Computed values

compound  symmetry  system  method  remark  result  lab value
monoclinic nitrogen  C2/c  -1% uniaxial strain along [001]  rev-vdW-DF2  -  calculated band gap 7.2 eV  N2 (Pa-3): optical gap 8.5 eV (film, 6 K, VUV absorption)
tetragonal Pt2FePd5  I4/mmm  -  PBEsol+DMFT  -  largest lasting moment of a d shell in the paramagnet 3.104 μB; largest instantaneous moment of a d shell 3.206 μB  -
GeNb3C3Sn  R3m  -  r2SCAN  -  density of states within about 0.2 eV of the Fermi level 0.617 states/eV per atom  -
NaHf2N3  P-3m1  -  PET-MAD-S 1.6 (machine-learned potential)  without LO-TO splitting  highest zone-center phonon 628 cm-1  -
Zr3W  Immm  -  WC  -  density of states within about 0.2 eV of the Fermi level 1.094 states/eV per atom; mean Fermi velocity 3.621 10⁵ m/s  -
NaCl-type magnesium selenide  -  -  r2SCAN+D3(BJ)  -  volume 20 Å³/atom  -
MoRh  P4/mmm  -  optPBE-vdW  -  density of states within about 0.2 eV of the Fermi level 0.558 states/eV per atom; mean Fermi velocity 6.909 10⁵ m/s; energy relative to the Pmma structure 16.10 meV/atom  -
rhombohedral VAu3  R-3m  -  r2SCAN  -  volume 17 Å³/atom  -